First-principles data

Crystal	Symmetry	Case	Theory	Volume [Å³ per atom]	expt.
CaHfO8Ta2	P2	-2.4% uniaxial deformation along [001]	PBE	12.6	-
hexagonal Na3P	-	-	SevenNet-l3i5 (machine-learned potential)	23.5	volume 23.32 Å³/atom (165 K, diffraction)
Cu2InAlO4	C2/m	+1% biaxial strain in the (010) plane	PBEsol	11.9	-
AlO3Y	Imma	+0.75% uniaxial deformation along [001]	PBEsol	10.1	unstrained AlO3Y (P63/mmc): volume 12.34 Å³/atom (diffraction)
thortveitite-type In2Ge2O7	C2/m	at 5 GPa	revPBE+D3(BJ)	12.8	In2Ge2O7 (C2/m) at ambient pressure: volume 12.73 Å³/atom (300 K, diffraction)
Hf3O8Zr	Amm2	+1.6% uniaxial deformation along [100]	PET-OMat-S (machine-learned potential)	11.4	-
GeO4Sn	I-4m2	+1.2% uniaxial deformation along [001]	PBE+D3(BJ)	12.7	-
Nb	Fm-3m	-	LDA	17.6	Nb (Im-3m): volume 18.07 Å³/atom (diffraction)
rhombohedral B13C2	-	-	r2SCAN	7.4	-
Ga2SSe	R3m	-	LDA	21.9	-
rhombohedral Bi	-	-	PBEsol	34.4	volume 35.38 Å³/atom (diffraction)
S2SiTi	Pmm2	-	rev-vdW-DF2	17.5	-